Computed values

Formula	Symmetry	System	Functional	Remark	Computed VBM–CBM gap [eV]	experimental value
Be2Sn2PAs3	C2, No. 5	-	mBJ	-	1.26	-
Mg4TeSe3	Pm-3m, No. 221	-1% biaxial strain in the (111) plane	TASK	-	3.34	-
LiTaOsSi	F-43m	-	DFT (PBEsol)	-	0.41	-
BaHBrCl	Pm, No. 6	+1% biaxial strain in the (001) plane, other dimensions held	hybrid DFT (HSE06)	-	6.27	-
Fe2CoGe	P4/mmm, No. 123	+0.5% biaxial strain in the (100) plane	r2SCAN+rVV10	-	0.00	-
In2Ga2AlAs5	R3m	-	hybrid DFT (HSE06)	-	0.73	-
Cu4PtAl5	P4/mmm, No. 123	-	hybrid DFT (HSE06)	-	0.00	-
RhPdZnAl	P4mm, No. 99	-	DFT (LDA)	-	0.00	-
Pd3In	P63/mmc, No. 194	-	hybrid DFT (HSE06)	-	0.00	-
MgAg2SnTe4	I-4, No. 82	+2.4% uniaxial strain along [100], other dimensions held	PBE0	-	1.67	-
ZrTa2Hf3	P4/mmm, No. 123	-	HSE03	-	0.00	-
NiCN2	R-3m, No. 166	-4.5% biaxial strain in the (0001) plane, other dimensions held	GAM	-	0.35	-
Sc2YAl3N6	P3m1, No. 156	-	DFT (LDA)	-	0.17	-
rock salt SrO	-	+0.5% uniaxial strain along [110]	DD-PBE0	-	5.54	unstrained SrO (Fm-3m): band gap 5.8 eV
MgCa2F6	P-31m, No. 162	-	hybrid DFT (HSE06)	-	9.05	-
Ag2AlBSe4	I-4, No. 82	-	HSEsol	-	2.26	-
Ba4B2O6BrCl	P3m1, No. 156	-	HISS+SOC	-	5.61	-
AgAlO2	P63/mmc	+3.38% shear strain between [11-20] and [0001]	TASK	-	2.39	unstrained AgAlO2 (Pna21): band gap 2.83 eV
HgCd3Se2Te2	Cmm2, No. 35	-	revPBE0	-	1.64	-
Cu3Ni3Sn2	Fmmm	+1.5% biaxial strain in the (100) plane	HISS+SOC	doubtful: it relaxed to a cell whose proportions differ from the given one's by over 8%	0.00	-
AcCuTeO6	P312, No. 149	-	hybrid DFT (HSE06)	-	2.60	-
Ti3GaC2	P63/mmc, No. 194	-	DFT (LDA)	-	0.00	-
Na2LaBiS4	P2/m, No. 10	+1.5% uniaxial strain along [100]	WC	-	1.85	-
BaAg2Si2	I4/mmm, No. 139	-	DFT (PBEsol)	-	0.00	-
CsRbAuBi	Ama2, No. 40	-	DFT (PBEsol)	-	0.88	-
FrRb2Ag3As2	R-3m, No. 166	-	hybrid DFT (HSE06)	-	1.88	-
rocksaline MgMoN2	-	+6.75% shear strain between [0001] and [11-20]	vdW-DF	-	0.68	-
CaCo2Si2	I4/mmm, No. 139	+2.4% biaxial strain in the (001) plane, other dimensions held	hybrid DFT (HSE06)	-	0.00	-
CsGeO6I	P312, No. 149	-	hybrid DFT (HSE06)	-	4.68	-
YGa2AlN4	Pmm2, No. 25	on the lattice of ScGa2AlN4	WC	-	1.88	-
TiZn2Si	P4/mmm, No. 123	-	SOGGA	-	0.00	-
CaYIr2	P4/mmm, No. 123	-	hybrid DFT (HSE06)	-	0.00	-